{"compound": "Ni₆MnBi", "space_group": "R3̄m", "system": "superlattice with a 2 + 2 repeat", "method": "HSE06", "net magnetic moment μ [μB/atom]": 1.00}
{"compound": "Sc₄Mn₂Fe₂Si₃Ge", "space_group": "Pm", "system": "superlattice with a 2 + 2 repeat", "method": "HSEsol", "net magnetic moment μ [μB/atom]": 1.09}
{"compound": "YLuCr₂O₈", "space_group": "Pmma", "system": "superlattice with a 2 + 2 repeat", "method": "HSE06", "net magnetic moment μ [μB/atom]": 0.17}
{"compound": "MoWB₂O₈", "space_group": "P4̄", "system": "superlattice with a 1 + 1 repeat", "method": "LDA", "net magnetic moment μ [μB/atom]": 0.13}
{"compound": "CsTbS₂", "space_group": "R3̄m", "method": "HLE17", "net magnetic moment μ [μB/atom]": 1.50}
{"compound": "CaFeRuNi3", "space_group": "P6/mmm", "system": "1 + 1 superlattice", "method": "LDA", "net magnetic moment μ [μB/atom]": 0.75}
{"compound": "FePtNiCu", "space_group": "I4̄m2", "method": "WC", "net magnetic moment μ [μB/atom]": 0.99}
{"compound": "Mn₂N", "space_group": "Pnnm", "method": "optB86b-vdW", "net magnetic moment μ [μB/atom]": 1.17}
{"compound": "Cr2TiSe4", "space_group": "C2/m", "method": "HSE06", "net magnetic moment μ [μB/atom]": 1.14}
{"compound": "Fe₃Co₃Ni₂", "space_group": "P2/c", "system": "superlattice with a 2 + 2 repeat", "method": "LDA", "net magnetic moment μ [μB/atom]": 1.59}
{"compound": "Mn2Cu5Ni5", "space_group": "Pmm2", "system": "1 + 1 superlattice", "method": "LDA", "remark": "not the ground state", "net magnetic moment μ [μB/atom]": 0.72}
{"compound": "GdScCu4", "space_group": "Pmma", "system": "1 + 1 superlattice", "method": "r²SCAN", "net magnetic moment μ [μB/atom]": 1.23}
{"compound": "FeMoCoPt", "space_group": "P4/mmm", "system": "superlattice with a 2 + 2 repeat", "method": "PBEsol", "net magnetic moment μ [μB/atom]": 0.86}
{"compound": "FeCo2Ir2ZnGa2", "space_group": "P4/mmm", "system": "2 + 2 superlattice", "method": "vdW-DF2", "net magnetic moment μ [μB/atom]": 0.57}
{"compound": "LaCoNi", "space_group": "Imma", "method": "PBEsol", "net magnetic moment μ [μB/atom]": 0.08}
{"compound": "LuScMn2Ru2Ge4", "space_group": "C222", "method": "HSE06", "net magnetic moment μ [μB/atom]": 0.63}
{"compound": "Na₂TiAlTe₄", "space_group": "P3̄m1", "system": "superlattice with a 2 + 2 repeat", "method": "r²SCAN", "net magnetic moment μ [μB/atom]": 0.12}
{"compound": "HfTiBr₃Cl₃", "space_group": "P31m", "system": "superlattice with a 3 + 3 repeat", "method": "rev-vdW-DF2", "remark": "doubtful: differences from other cells or methods may come from unequal k-meshes, smearings or other settings", "net magnetic moment μ [μB/atom]": 0.04}
{"compound": "TaNbCo₈Cu₂", "space_group": "P4̄m2", "system": "superlattice with a 1 + 1 repeat", "method": "r²SCAN", "net magnetic moment μ [μB/atom]": 0.91}
{"compound": "LaCmBr3Cl3", "space_group": "P-6", "system": "1 + 1 superlattice", "method": "PBE0-1/3", "net magnetic moment μ [μB/atom]": 0.88}
{"compound": "Fe₄MnCoPt₄Ni₂", "space_group": "P4mm", "system": "superlattice with a 1 + 1 repeat", "method": "r²SCAN", "net magnetic moment μ [μB/atom]": 1.78}
{"compound": "MoPt2Co", "space_group": "Cmcm", "method": "optB88-vdW", "net magnetic moment μ [μB/atom]": 0.15}
{"compound": "NaCuMnTe₂", "space_group": "P3m1", "method": "SCAN", "net magnetic moment μ [μB/atom]": 1.00}
{"compound": "1T-CrTe₂", "method": "rVV10", "net magnetic moment μ [μB/atom]": 0.82, "measured": "saturation moment per atom = 0.7 μB (magnetisation)"}
{"compound": "ReWTe4", "space_group": "P-6m2", "system": "1 + 1 superlattice", "method": "PBEsol+SOC", "net magnetic moment μ [μB/atom]": 0.00}
{"compound": "A-type Nd₂O₃", "method": "OFR2", "net magnetic moment μ [μB/atom]": 1.20}
{"compound": "SmInTe₂", "space_group": "R3̄m", "method": "PBEsol+SOC", "net magnetic moment μ [μB/atom]": 1.37}
{"compound": "SmInTeSe", "space_group": "R3m", "system": "superlattice with a 1 + 1 repeat", "method": "PBEsol", "net magnetic moment μ [μB/atom]": 1.37}
{"compound": "AmOCl", "space_group": "P4/nmm", "method": "PBEsol+U+SOC", "net magnetic moment μ [μB/atom]": 1.86}
{"compound": "USbTe", "space_group": "P4/nmm", "method": "AM05", "net magnetic moment μ [μB/atom]": 0.82, "measured": "saturation moment per atom = 0.6433 μB (2 K, vibrating-sample magnetometry)"}
{"compound": "TaMoMnGe", "space_group": "F4̄3m", "method": "PBEsol", "net magnetic moment μ [μB/atom]": 0.47}
{"compound": "Pt₂Co₃Cu₃", "space_group": "R3̄m", "system": "superlattice with a 1 + 1 repeat", "method": "r²SCAN", "net magnetic moment μ [μB/atom]": 0.82}